According to HSEsol, orthorhombic LaScO3 (space group Pnma) (-2% biaxial strain in the (001) plane) has a calculated minimum vertical band gap of 5.745 eV. In experiments on unstrained LaScO3 (Pnma), the band gap is 6.0 eV (onset of optical conductivity).

At the PBEsol level, Cu2InScO4 (space group C2/m) (on the lattice of Cu2InAlO4) (remark: doubtful) shows a hole effective mass (harmonic mean over directions) of 3.162 m_0.

According to PBEsol, Al1 La2 O6 Sc1 (space group No. 148) (+0.8% biaxial strain in the (0001) plane) has a hole effective mass (harmonic mean over directions) of 0.996 m_0, an E_strained − E_unstrained of 1.606 meV atom⁻¹ and a ⟨σ∥⟩ (tension positive) of 2.960 GPa.

At the PBE level, ordered Mg₀.₅Zn₀.₅O (space group No. 156) (+1% biaxial strain in the (0001) plane, other dimensions held) shows a calculated minimum vertical band gap of 1.531 eV. As measured, Mg0.5Zn0.5O (alloy, P63mc) has a band gap of 4.5 eV (film).

At the PBEsol level, Ga2PAs (space group Pmn21) (+1% biaxial strain in the (001) plane) shows a largest As–ligand distance in the first coordination shell of 2.458 Å and a strain perpendicular to the (001) plane of -0.926 %.

According to PBE, Pt2SbAs (space group P-6m2) (remark: doubtful: the average over energy may be far from the value at the Fermi level itself, and can even change the other way) has a density of states N(E) averaged over approximately EF ± 0.2 eV of 0.480 states/eV per atom.

At the PBE level, F8 Mg1 Mn3 (space group No. 71) (remark: doubtful) shows a hole effective mass (harmonic mean over directions) of 3.853 m_0.

According to revPBE, As1 Ca1 Cl1 Ti1 (space group No. 25) has a net magnetic moment μ of 0.5 μB/atom.

According to PBEsol, La3Ni2B2N3 (space group I4/mmm) (+1.2% biaxial strain in the (001) plane) has a density of states N(E) averaged over approximately EF ± 0.2 eV of 0.352 states/eV per atom, an E_strained − E_unstrained of 2.989 meV atom⁻¹ and a ⟨σ∥⟩ (tension positive) of 2.937 GPa.

According to PET-OMAD-S (machine-learned potential), Sn3P4 (space group P63/m) has a formation energy per atom of 0.3 eV per atom.

According to PBE, NaCl-type RbBr (+3% biaxial strain in the (110) plane, other dimensions held) has an ε(0) of 7. Experiment gives unstrained RbBr (Fm-3m) a static permittivity of 4.83 (300 K).

According to r²SCAN, Mn2 Na1 O6 Y1 (space group No. 31) has a net magnetic moment μ of 0.6 μB/atom.

At the LDA level, ordered In₀.₄Ga₀.₆N (space group No. 160) shows an atomic volume of 13 A^3/atom.

According to PET-MAD-S 1.6 (machine-learned potential), As1 Ga1 In1 P1 (space group No. 115) (remark: without LO-TO splitting) has a highest-frequency Γ mode without LO–TO splitting of 341 1/cm.

At the PET-OMAD-S (machine-learned potential) level, Hf1 Si2 W1 (space group No. 123) shows a lowest ω_opt(Γ) (< 0 if imaginary) of 42.20 1/cm.

According to LDA, a sheet of Hf2VSnS8 has a net magnetic moment μ of 0.1 μB/atom.